| Formula | Space group | System | experiment | Theory | Result |
|---|---|---|---|---|---|
| Sn3PbTe4 | Pm-3m | - | - | GGA-PBEsol | density 7.052 g/cm³; mean distance to the nearest neighbour 3.162 Å; lattice constant a 6.323 Å; mean distance from Pb to its 6 nearest neighbours 3.162 Å; mean distance from Sn to its 6 nearest neighbours 3.162 Å |
| CaCuGeSi₂ | I4mm, No. 107 | - | - | GGA-PBEsol | resistivity times mean free path, ρλ (along c) 55.85 10⁻¹⁶ Ω m² |
| KSrSb | F-43m, No. 216 | - | - | QSGW | calculated smallest direct gap 2.787 eV |
| In₃Al₂As₂Sb₃ | Imm2, No. 44 | - | - | GGA-PBEsol | volume 29.7 Å³/atom |
| K₂ScInO₄ | P2/m, No. 10 | - | - | r²SCAN | electron effective mass 0.39 m_e |
| ZrSi | F-43m | - | - | DFT-LDA | energy relative to the Cmcm structure 1531 meV/atom |
| CaMgS₂ | P4/mmm, No. 123 | - | - | HSE | calculated smallest direct gap 3.287 eV |
| Sc₂InN₃ | P-3m1, No. 164 | pressurized to 8 GPa | - | r2SCAN0 | volume 11.3 Å³/atom |
| Cu3N | Pm-3m | +1.5% uniaxial strain along [111] | - | AM05 | lowest optical phonon at the zone centre (negative if imaginary) 84.04 cm⁻¹ |
| W₄MoN₅ | P-6m2, No. 187 | - | - | r2SCAN-L | volume 10.3 Å³/atom |
| calcium oxide | P6₃/mmc, No. 194 | -0.75% biaxial strain parallel to (0001) | unstrained CaO (Fm-3m): smallest direct gap = 7.08 eV (assigned to Γ though others put the least direct gap at X, at an unstated temperature) | HSE | calculated smallest direct gap 5.204 eV |
| Sr₂CdP₂ | Cmc2₁, No. 36 | - | - | r²SCAN | volume 27.1 Å³/atom |